DFT results

HSE06 predicts that Li4RuH6 (R-3c) has a unit cell dimension a of 8.082 Å and a lattice constant c of 9.879 Å.
r2SCAN gives Zn2SSe (Pmc21, no. 26) a unit cell dimension a of 3.904 Å, a unit-cell edge length b of 6.770 Å and a lattice constant c of 12.78 Å.
r2SCAN gives an antimony-for-cadmium substitution (site 2 of 2) in Cd3ZnSe4 (Amm2, no. 38) (sublattice concentration 1/12) a unit cell dimension a of 4.226 Å, a unit-cell edge length b of 8.527 Å, a lattice constant c of 12.20 Å, an average nearest-neighbor distance at the 4-coordinate dopant site of 2.852 Å and a ΔV_atom/V_atom of 0.877 %.
rVV10 predicts that In substituting for Mo (site 1 of 2) in Mo2V2S3Te5 (P3m1) (1 in 6) has a unit cell dimension a of 3.505 Å, a lattice constant c of 26.74 Å, an average nearest-neighbor distance at the 6-coordinate dopant site of 2.881 Å and a ΔV_atom/V_atom of 2.671 %.
r²SCAN+D3(BJ) gives a lead-for-tantalum substitution in 1T-tantalum disulfide (25% Pb substitution) a unit cell dimension a of 3.623 Å, a lattice constant c of 5.750 Å, an average nearest-neighbor distance at the 6-coordinate dopant site of 2.709 Å and a ΔV_atom/V_atom of 12.63 %.
r2SCAN predicts that a selenium-for-sulfur substitution in chalcopyrite CuBS2 (sublattice concentration 1/16) has a unit cell dimension a of 5.008 Å, a lattice constant c of 9.075 Å, an average nearest-neighbor distance at the 2-coordinate dopant site of 2.068 Å and a ΔV_atom/V_atom of 1.181 %.
r2SCAN gives CaN6 (Fddd, no. 70) a unit cell dimension a of 5.923 Å, a unit-cell edge length b of 11.06 Å, a lattice constant c of 11.26 Å, a density of 2.235 g/cm3, a mean nearest-neighbour distance of 1.369 Å and a mean separation ⟨d⟩ between calcium and its 8 closest neighbors of 2.565 Å. Experiment gives CaN6 (Fddd) a = 5.954, b = 11.036, c = 11.331 Å (single crystal, single-crystal X-ray diffraction, on the paper's own axes) and a density of 2.2 g/cm³.
r2SCAN predicts that an indium-for-aluminum substitution in AlB2N3 (P63mc, no. 186) (12.5% In substitution) has a unit cell dimension a of 2.761 Å, a lattice constant c of 13.75 Å, an average nearest-neighbor distance at the 4-coordinate dopant site of 1.979 Å and a ΔV_atom/V_atom of 2.286 %.
r2SCAN predicts that a zinc-for-gallium substitution (next to 4 P) in In5Ga2P6As (R3m, no. 160) (sublattice concentration 1/6) has a unit cell dimension a of 4.096 Å, a lattice constant c of 70.77 Å, an average nearest-neighbor distance at the 4-coordinate dopant site of 2.444 Å and a ΔV_atom/V_atom of -0.247 %.
r2SCAN gives Cu substituting for Mn (site 2 of 3) in TaMn5Al4 (P4/mmm) (1 in 20) a unit cell dimension a of 3.058 Å and an average nearest-neighbor distance at the 14-coordinate dopant site of 2.806 Å.
PBEsol gives 12R-Ba4CeMn3O12 (remark: not the ground state) a unit cell dimension a of 5.750 Å and a lattice constant c of 28.68 Å. In the lab, it shows a = 5.798, c = 28.607 Å (diffraction).
r2SCAN gives a beryllium-for-magnesium substitution in Mg2Cd3Se2Te3 (I-4m2, no. 119) (sublattice concentration 1/6) a unit cell dimension a of 4.464 Å, a lattice constant c of 31.29 Å, an average nearest-neighbor distance at the 4-coordinate dopant site of 2.489 Å and a ΔV_atom/V_atom of -2.516 %.
HSE06 predicts that CdZnS2 (Cm) has a unit cell dimension a of 13.23 Å, a unit-cell edge length b of 3.977 Å, a lattice constant c of 6.959 Å, a density of 4.453 g/cm3, a mean nearest-neighbour distance of 2.399 Å and a cell angle beta (conventional cell) of 99.71 deg.
r2SCAN predicts that an indium-for-niobium substitution in anti-NiAs-type niobium nitride (sublattice concentration 1/18) has a unit cell dimension a of 2.981 Å, a lattice constant c of 5.601 Å, an average nearest-neighbor distance at the 6-coordinate dopant site of 2.314 Å and a ΔV_atom/V_atom of 1.118 %.
r²SCAN+rVV10 gives a selenium-for-copper substitution in CuSiO3 (copper metasilicate) (Pmma, no. 51) (sublattice concentration 1/8) (remark: not the ground state) a unit cell dimension a of 8.537 Å, a unit-cell edge length b of 2.848 Å, a lattice constant c of 4.780 Å, an average nearest-neighbor distance at the 4-coordinate dopant site of 2.059 Å and a ΔV_atom/V_atom of 3.530 %.
r2SCAN predicts that YbAu2 (I4/mmm) has a unit cell dimension a of 3.714 Å and a lattice constant c of 9.062 Å. Experimentally, YbAu2 (I4/mmm) has a = 3.627, c = 8.889 Å (CaC2 type).
r2SCAN gives an aluminum-for-cadmium substitution (next to 4 Te) in Cd4ZnSeTe4 (I-4m2, no. 119) (sublattice concentration 1/20) a unit cell dimension a of 4.506 Å, a lattice constant c of 32.04 Å, an average nearest-neighbor distance at the 4-coordinate dopant site of 2.657 Å and a ΔV_atom/V_atom of 0.021 %.
r2SCAN predicts that Pd4Cu3In2 (C2/m) has a unit cell dimension a of 8.254 Å, a unit-cell edge length b of 4.068 Å and a lattice constant c of 8.197 Å.
r²SCAN+D3(BJ) gives a bromine-for-tellurium substitution (site 3 of 6) in WMoSTe3 (Pm, no. 6) (sublattice concentration 1/12) a unit cell dimension a of 6.244 Å, a unit-cell edge length b of 3.382 Å, a lattice constant c of 13.68 Å, an average nearest-neighbor distance at the 3-coordinate dopant site of 2.573 Å and a ΔV_atom/V_atom of -0.816 %.
r2SCAN gives BaSrSe2O8 (R-3) a unit cell dimension a of 5.333 Å and a lattice constant c of 23.07 Å.
r2SCAN gives a manganese-for-rhodium substitution in VRh3 (Pm-3m, no. 221) (sublattice concentration 1/24) a unit cell dimension a of 3.774 Å, an average nearest-neighbor distance at the 12-coordinate dopant site of 2.672 Å and a ΔV_atom/V_atom of 0.040 %.
r2SCAN gives a rhodium-for-silicon substitution in tetragonal silicon disulfide (sublattice concentration 1/8) a unit cell dimension a of 5.578 Å, a lattice constant c of 8.659 Å, an average nearest-neighbor distance at the 4-coordinate dopant site of 2.237 Å and a ΔV_atom/V_atom of 0.808 %.
r2SCAN predicts that a bismuth-for-copper substitution in Sr2CuO3 (distrontium cuprate) (Immm, no. 71) (sublattice concentration 1/5) has a unit cell dimension a of 3.527 Å, a unit-cell edge length b of 3.999 Å, a lattice constant c of 12.83 Å, an average nearest-neighbor distance at the 4-coordinate dopant site of 2.182 Å and a ΔV_atom/V_atom of 4.247 %.
r2SCAN predicts that a germanium-for-indium substitution in InAl2NP2 (Imm2, no. 44) (sublattice concentration 1/5) has a unit cell dimension a of 3.795 Å, a unit-cell edge length b of 11.02 Å, a lattice constant c of 5.183 Å, an average nearest-neighbor distance at the 4-coordinate dopant site of 2.206 Å and a ΔV_atom/V_atom of -1.283 %.
r2SCAN gives La2PoH4 (R-3m) a unit cell dimension a of 4.146 Å and a lattice constant c of 24.35 Å.
r2SCAN gives YScAg4 (Cmmm, no. 65) a unit cell dimension a of 5.145 Å, a unit-cell edge length b of 9.056 Å, a lattice constant c of 5.128 Å, a density of 7.858 g/cm3, a mean nearest-neighbour distance of 2.948 Å and a separation of the closest pair of atoms of 2.925 Å.
r2SCAN gives InGa2Sb3 (Cc) a unit cell dimension a of 7.675 Å, a unit-cell edge length b of 13.32 Å and a lattice constant c of 7.659 Å.
r2SCAN predicts that a beryllium-for-gallium substitution (site 2 of 3) in InGa6As7 (Imm2, no. 44) (sublattice concentration 1/12) has a unit cell dimension a of 4.009 Å, a unit-cell edge length b of 28.26 Å, a lattice constant c of 5.689 Å, an average nearest-neighbor distance at the 4-coordinate dopant site of 2.290 Å and a ΔV_atom/V_atom of -2.051 %.
PBEsol gives Nb2FeB2 (P4/mbm) a unit cell dimension a of 5.834 Å, a lattice constant c of 3.254 Å, a density of 7.893 g/cm3, a mean nearest-neighbour distance of 2.146 Å and a mean separation ⟨d⟩ between iron and its 4 closest neighbors of 2.366 Å.
r2SCAN gives Ir4Ni5 (I4/mmm, no. 139) a unit cell dimension a of 7.805 Å and a lattice constant c of 3.621 Å.
r2SCAN gives Ir5Co (P2/m, no. 10) a unit cell dimension a of 3.803 Å, a unit-cell edge length b of 3.786 Å, a lattice constant c of 6.009 Å, a density of 20.64 g/cm3, a mean nearest-neighbour distance of 2.664 Å and a mean separation ⟨d⟩ between cobalt and its 12 closest neighbors of 2.677 Å.
r2SCAN predicts that a zinc-for-manganese substitution in Ac2MnNiO6 (C2/m, no. 12) (sublattice concentration 1/4) has a unit cell dimension a of 9.599 Å, a unit-cell edge length b of 5.541 Å, a lattice constant c of 5.555 Å, an average nearest-neighbor distance at the 6-coordinate dopant site of 2.028 Å and a ΔV_atom/V_atom of -0.032 %.